Computed values

Calculations on rutile titania (P4<sub>2</sub>/mnm, no. 136) (ε = +2% along [001], all other strain components zero) with GW (G₀W₀@PBE) yield a calculated band gap of 3.04 eV. Measurements on unstrained TiO2 (rutile, P42/mnm) find a band gap of 3.01 eV.
With r²SCAN, we obtain for hexagonal chromium(II) telluride (remark: not the ground state) a volume of 23.0 Å³/atom. In the lab, CrTe (P63/mmc) shows a volume of 21.31 Å³/atom (diffraction).
With PET-OMat-S (machine-learned potential), we obtain for tetragonal PbSiS₄ (I4̄, No. 82) (remark: doubtful: it relaxed to a cell whose proportions differ from the given one's by over 8%) a volume of 28.9 Å³/atom.
Calculations on SnHfO3 (I4/m) (on the lattice of GeHfO3) with r2SCAN+rVV10 yield a calculated band gap of 1.74 eV.
With GGA-PBE, we obtain for Li<sub>9</sub>Ge<sub>4</sub> (P6<sub>3</sub>/mmc, no. 194) (ε = +2.4% along [0001], all other strain components zero) a mean nearest-neighbour distance of 2.640 angstrom, a shortest Ge nearest-neighbour distance of 2.443 angstrom and a distance from Ge to its farthest first-shell neighbor of 3.223 angstrom.
Calculations on zirconium titanate (ZrTiO<sub>4</sub>) (Cmmm, no. 65) (strained +4.5% in shear between [100] and [010]) with B3LYP yield a calculated direct gap E<sub>g</sub>,dir of 4.114 eV. When unstrained ZrTiO4 (alloy, Pbcn) is measured, the band gap is 3.65 eV (diffuse reflectance at room temperature).
With GGA-PBEsol, we obtain for α-Ga<sub>4</sub>GeO<sub>8</sub> (C2/m, no. 12) a volume of 10.9 Å³/atom. Experiment gives Ga4GeO8 (C2/m) a volume of 10.84 Å³/atom (diffraction).
With MACE-MPA-0 (machine-learned potential), we obtain for Sn<sub>3</sub>Ge<sub>5</sub>C<sub>2</sub> (Imm2, no. 44) ((001) biaxial strain, ε = -3%) an energy relative to the unstrained structure of 7.093 meV atom⁻¹ and an avg. in-plane stress (+ = tension) of -1.661 GPa.
With PW91, we obtain for PbGeSSe (Pmc2<sub>1</sub>, no. 26) a hole eff. mass (directional harmonic avg.) of 0.479 m0.
With r²SCAN, we obtain for Ba3LaPb2 (Immm) a calculated band gap of 0.00 eV.
With rigid-ion Morse (force field), we obtain for MgZnO2 (P-3m1) (-1.2% uniaxial strain along [11-20]) a volume of 9.2 Å³/atom.
Calculations on PdFeCoNi (Pmmm, no. 47) with GGA-PBE yield a near-Fermi-level density of states (DOS, window half-width ≈ 0.2 eV) of 0.725 states/eV per atom, a mean magnitude of the group velocity on the Fermi surface of 3.419 10⁵ m/s, a spin polarization ratio near the Fermi energy of -60.05 % and a maximum site-projected spin moment of 2.924 Bohr magnetons.